Calculated properties

Q: What does SOGGA11-X give for KYSiS₄ (space group No. 4)?
A: The calculated width of the largest electronic gap close to E_F is 5.758 eV and the calculated energy separation between the highest filled and lowest empty states is 5.758 eV.

Q: What does HSE06 give for In_Zn in Cd₂HgZnTe₄ (space group No. 111) (1 in 4)?
A: The calculated width of the largest electronic gap close to E_F is 0.899 eV and the calculated energy separation between the highest filled and lowest empty states is 0.000 eV.

Q: What does r²SCANh give for N_O (next to 2 Pt and 1 Ti) in TiPtO₄ (space group No. 109) (1 in 24)?
A: The calculated width of the largest electronic gap close to E_F is 1.966 eV, the calculated energy separation between the highest filled and lowest empty states is 1.966 eV, the M_tot per cell is 1 μB and the maximum atom-resolved spin moment is 0.678 μB.

Task: estimate the HSE06 result for Pb_Ge in GeSi₄C₄Sn (space group No. 82) (1 in 4).
Answer: calculated width of the largest electronic gap close to E_F 1.377 eV and calculated energy separation between the highest filled and lowest empty states 1.377 eV

Q: What does LDA give for neutral Al_P (next to 4 Al) in In₂Al₃P₂As₃ (space group No. 44) (30-atom cell)?
A: The calculated width of the largest electronic gap close to E_F is 0.551 eV and the calculated energy separation between the highest filled and lowest empty states is 0.000 eV.

Q: What does HSE06 give for a neutral Se vacancy (next to 2 Cd and 2 Zn) in Cd3ZnSe2Te2 (space group Amm2) (32-atom cell)?
A: The calculated width of the largest electronic gap close to E_F is 1.647 eV and the calculated energy separation between the highest filled and lowest empty states is 1.647 eV.

Q: What does B1WC give for neutral Cd_Pb (site 3 of 3) in Pb₃CdSn₂Se₆ (space group No. 1) (24-atom cell)?
A: The calculated width of the largest electronic gap close to E_F is 0.986 eV and the calculated energy separation between the highest filled and lowest empty states is 0.986 eV.

Q: What does DD-r²SCANH give for a neutral Si-on-Li antisite in Li2SrSiO4 (space group I-42m) (32-atom cell)?
A: The calculated width of the largest electronic gap close to E_F is 3.968 eV, the calculated energy separation between the highest filled and lowest empty states is 3.968 eV, the M_tot per cell is 1 μB and the maximum atom-resolved spin moment is 0.261 μB.

Task: estimate the LC-ωPBE result for KNaNb₂O₆ (space group No. 6).
Answer: calculated width of the largest electronic gap close to E_F 8.670 eV and calculated energy separation between the highest filled and lowest empty states 8.670 eV

Q: What does r²SCAN give for LiF2H (space group P63/mmc)?
A: The calculated width of the largest electronic gap close to E_F is 9.246 eV and the calculated energy separation between the highest filled and lowest empty states is 9.246 eV.

In the lab, HgS (F-43m) shows an optical gap of 0.54 eV (film, absorption edge from transmission and reflection).
Task: estimate the HSE06 result for P substituting for S in β-HgS (space group F-43m) (1 in 16).
Answer: calculated width of the largest electronic gap close to E_F 0.311 eV and calculated energy separation between the highest filled and lowest empty states 0.000 eV

In the lab, Sc0.2Al0.8N (wurtzite, P63mc) shows a band gap of 5.4 eV (film, optical absorption).
Task: estimate the revM11 result for neutral Sc_Al (site 3 of 4) in ordered Sc₀.₂Al₀.₈N (space group No. 8) (50-atom cell).
Answer: calculated width of the largest electronic gap close to E_F 9.535 eV and calculated energy separation between the highest filled and lowest empty states 9.535 eV

Q: What does BLYP give for Se substituting for P in In2Al2PAs3 (space group P-4m2) (1 in 4)?
A: The calculated width of the largest electronic gap close to E_F is 0.804 eV and the calculated energy separation between the highest filled and lowest empty states is 0.000 eV.

Task: estimate the GW (G0W0 from HSE06) result for Si_Sn (5-fold site) in Sr₄Sn₄O₁₁ (space group No. 6) (1 in 8).
Answer: calculated width of the largest electronic gap close to E_F 2.938 eV and calculated energy separation between the highest filled and lowest empty states 2.938 eV

As measured, undoped MoO3 (Pnma) has an optical gap of 3.05 eV.
Q: What does rVV10 give for Ag_Mo in MoO₃-II (1 in 8) (remark: doubtful)?
A: The calculated width of the largest electronic gap close to E_F is 0.795 eV.

Task: estimate the HSE06 result for Ge substituting for In (site 1 of 7) in a sheet of In7GaSe5S3 (1 in 14).
Answer: calculated width of the largest electronic gap close to E_F 1.667 eV and calculated energy separation between the highest filled and lowest empty states 0.000 eV

Experiment gives undoped GaSb (ZnS type, F-43m) a band gap of 0.7 eV (298 K).
Task: estimate the HSE06 result for Ta substituting for Ga in zinc-blende GaSb (space group F-43m) (3.7% Ta) (remark: doubtful: the k-mesh, or the interpolation on it, may be too coarse).
Answer: calculated width of the largest electronic gap close to E_F 0.690 eV and calculated energy separation between the highest filled and lowest empty states 0.690 eV

Task: estimate the DD-r²SCANH result for neutral V_Ag in Rb₂AgCoCl₆ (space group No. 225) (40-atom cell) (remark: doubtful: the k-mesh, or the interpolation on it, may be too coarse).
Answer: calculated width of the largest electronic gap close to E_F 0.867 eV and calculated energy separation between the highest filled and lowest empty states 0.867 eV

Q: What does r²SCAN give for N_O (site 1 of 3) in Cs₂CO₃ (space group No. 14) (1 in 12) (remark: doubtful)?
A: The calculated width of the largest electronic gap close to E_F is 2.578 eV.

When Cu2ZnSnSe4 (I-4) is measured, the band gap is 1.0 eV (direct).
Q: What does r²SCAN give for stannite Cu₂ZnSnSe₄?
A: The calculated width of the largest electronic gap close to E_F is 0.307 eV and the calculated energy separation between the highest filled and lowest empty states is 0.000 eV.

Q: What does HSE06 give for ordered AgTe₀.₅S₁.₅ (space group No. 9)?
A: The calculated width of the largest electronic gap close to E_F is 2.262 eV and the calculated energy separation between the highest filled and lowest empty states is 2.262 eV.

Q: What does HSE06 give for I_Te (site 3 of 4) in MgZn₆S₃Te₄ (space group No. 8) (1 in 12)?
A: The calculated width of the largest electronic gap close to E_F is 1.863 eV and the calculated energy separation between the highest filled and lowest empty states is 0.000 eV.

Q: What does HSE06 give for Cs₂BaSn₂S₄ (space group No. 12)?
A: The calculated width of the largest electronic gap close to E_F is 1.382 eV and the calculated energy separation between the highest filled and lowest empty states is 1.382 eV.

Task: estimate the HSE06 result for Al_Ni in NiBiF₅ (space group No. 15) (1 in 4) (remark: not the ground state; doubtful: the cell isn't fully relaxed).
Answer: calculated width of the largest electronic gap close to E_F 4.212 eV, calculated energy separation between the highest filled and lowest empty states 0.076 eV, M_tot per cell 5 μB and maximum atom-resolved spin moment 1.619 μB